Q: What does SG4 give for In6 S2 Se3 Te1 [Cm]?
A: The calculated E_g is 0.48 eV.

Q: What does DFT (r2SCAN) give for the Fe_Bi defect in Ba2 Bi1 O6 Sn1 [Fm-3m] (1-in-4 replacement)?
A: The D(E) averaged from about 0.4 eV below to about 0.4 eV above E_F is 0.080 states/eV per atom, the spin polarization ratio near the Fermi energy is -8.13 %, the total magnetization of the cell is 4.79 μB and the max. atomic spin moment m_s is 4.053 μB.

Task: estimate the HISS+SOC result for the (001) facet of As1 Ir1 Te1 [P21/c] (film thickness 12.4 Å).
Answer: ionization potential 5.32 eV

Q: What does r2SCAN+SOC give for the Ta_Nb defect in Nb1 Pd3 Zn2 [P4/mmm] (1-in-4 replacement) (remark: doubtful: it includes the strain energy of another functional's geometry)?
A: The energy of substitution is 0.05 eV.

Q: What does HISS+SOC give for the (100) surface of BeTl2SiTe4 [I-42m] (4.2 Å film)?
A: The calculated E_g is 0.73 eV.

Task: estimate the PET-OMAD-S (machine-learned potential) result for the La_Al^{0} defect in Al1 La2 Si2 [P4/mbm] (30-atom cell, μ_i = μ_i(pure element)).
Answer: ΔE_f 0.67 eV

Q: What does rMS-RPBEl give for As1 Co1 Nb4 [P4/mcc]?
A: The D(E) averaged from about 0.4 eV below to about 0.4 eV above E_F is 0.779 states/eV per atom.

Task: estimate the MACE-MPA-0 (machine-learned potential) result for Au4 Ni1 Pd1 Sn8 [C2/m].
Answer: S-wave velocity of the polycrystalline material 1.291 km s⁻¹ and Debye temperature Θ_D from the average sound velocity 152.2 K

Task: estimate the HISS result for a two-dimensional structure of Co1 Mn1 O4 [C2/m] (3 ML).
Answer: calculated E_g 3.25 eV

Q: What does DFT (r2SCAN) give for the (101) facet of Ag1 Cu2 [I4/mmm] (film thickness 10.6 Å)?
A: The average nearest-neighbor distance ⟨d_NN⟩ is 2.518 Å, the slab thickness d between the centres of the outermost atoms is 9.150 Å and the minimum atomic pair distance r_min is 2.412 Å.

Q: What does hybrid DFT (HSE06) give for the (001) surface of Rb2VSe5 [C2] (9.8 Å film) (remark: not the ground state; doubtful: the cell isn't fully relaxed)?
A: The calculated E_g is 0.87 eV.

Q: What does HSEsol give for the (110) facet of Rh1 Sb1 Th1 [F-43m] (film thickness 4.7 Å)?
A: The ionization potential is 3.84 eV.

Task: estimate the PBEsol+DMFT result for the (110) facet of Co1 Ni2 Zn1 [P4/mmm] (film thickness 5.3 Å).
Answer: largest paramagnetic-state d-shell local moment at long times 1.735 μB and max. instantaneous d moment 1.909 μB

Task: estimate the DFT-LDA result for a (010) slab of Cl1 Cs2 H1 O1 (approximately 9 Å thick, indexed in the ordered unit cell, with Rb on the outermost Cs sites).
Answer: E_vac − E_CBM 1.77 eV

Q: What does PET-MAD-S 1.6+D3(BJ) (machine-learned potential) give for a two-dimensional structure of Mo3 S2 Se8 W2 [Cm] (1-layer)?
A: The cleavage energy is 0.45 J m⁻².

Q: What does DFT (PBEsol) give for Cu8 Ir1 [I4/mmm]?
A: The D(E) averaged from about 0.4 eV below to about 0.4 eV above E_F is 0.507 states/eV per atom.

Task: estimate the DFT (PBEsol) result for the Pt_Cu defect in Au1 Cu1 Ga2 O4 [P-6m2] (1-in-4 replacement).
Answer: energy of substitution 1.18 eV

Task: estimate the PBEsol+DMFT result for Co6 Ga1 In1 Sc4 [P-3m1].
Answer: largest paramagnetic-state d-shell local moment at long times 0.341 μB, max. instantaneous d moment 1.466 μB and quasiparticle mass enhancement factor m*/m_b 1.530

Experiment gives O3 Sr1 Ti1 (cubic perovskite, Pm-3m) an ionisation energy of 7.5 eV ((001) face, photoelectron spectroscopy).
Q: What does PBEsol+U give for the (10-11) facet of O3 Sr1 Ti1 [R-3] (film thickness 13.3 Å)?
A: The ionization potential is 4.39 eV.

Task: estimate the PBE0 result for Ag1 Fr1 Li2 S2 [C2/m] (remark: doubtful: it includes the strain energy of another functional's geometry).
Answer: energy relative to the composition-weighted average of FrLi3S2 and FrAg3S2 in their P-3m1 forms -19.53 meV atom⁻¹

Task: estimate the mBEEF result for the (100) facet of Hf2 Ni1 Si2 [P4/mbm] (film thickness 12.3 Å).
Answer: work function φ 3.81 eV

Task: estimate the r2SCAN+rVV10 result for the Fe_W defect (4-fold site) in La2 O12 W3 [C2/c] (1-in-6 replacement).
Answer: total magnetization of the cell 2 μB and max. atomic spin moment m_s 1.324 μB

Task: estimate the DFT (r2SCAN) result for the (010) facet of Ca2 Sr1 Te3 [Immm] (film thickness 12.8 Å).
Answer: ionization potential 4.83 eV

Task: estimate the MS1 result for Ag1 C1 Cr1 Y2 [P4/mmm].
Answer: D(E) averaged from about 0.4 eV below to about 0.4 eV above E_F 0.478 states/eV per atom, spin polarization ratio near the Fermi energy -12.22 % and max. atomic spin moment m_s 2.864 μB